Calculated properties

hexagonal B2NAs (space group P-6m2, #187) / LDA / formation energy: 0.63 eV per atom
tetragonal Ti2SrPbO6 (space group P4mm, #99), under uniaxial strain of -1.5% in the [110] direction / PBEsol / mean transverse strain: 0.547 %
tetragonal Cu2MnLa (space group P4/mmm, #123) / LDA (VWN) (remark: not the ground state) / calculated band gap: 0.00 eV
rhombohedral Cu3LiO2 (space group R-3m, #166) / PBEsol / bulk modulus: 96 GPa
tetragonal Co3Mn (space group P4/mmm, #123), -2% isotropic strain within the (001) plane / PBE / magnetic moment: 2.11 μB per atom; vs lab value: unstrained Co0.75Mn0.25 (alloy, Fm-3m): saturation moment per atom 0.5 μB (magnetisation)
AuInSn2 (space group P-3m1) / PBE / elastic constant C13: 33.17 GPa / elastic constant C33: 39.01 GPa / elastic constant C44: 12.92 GPa / Poisson's ratio (Hill average): 0.368 / longitudinal speed of sound in a polycrystal: 2.570 km/s / transverse speed of sound in a polycrystal: 1.175 km/s
hexagonal MoWSe2Te2 (space group P-6m2, #187), +0.5% isotropic strain within the (0001) plane / rev-vdW-DF2 (remark: doubtful) / hole mass (harmonic mean over directions): 1.094 m_e
trigonal Al3Pt2 (space group P-3m1, #164), at a pressure of 15 GPa / rSCAN / density of states within about 0.2 eV of the Fermi level: 0.155 states/eV per atom
LuTlAsCl, sheet / PBE / calculated band gap: 1.78 eV
tetragonal Ga8CoZr2 (space group P4/mmm, #123) / PBE / lattice constant a: 4.146 Å / lattice constant c: 10.73 Å
trigonal InScN2 (space group P3m1, #156) / GW (G₀W₀@PBE) / calculated band gap: 2.12 eV
BaClI (space group F-43m) / GW (G₀W₀@LDA) / calculated band gap: 6.46 eV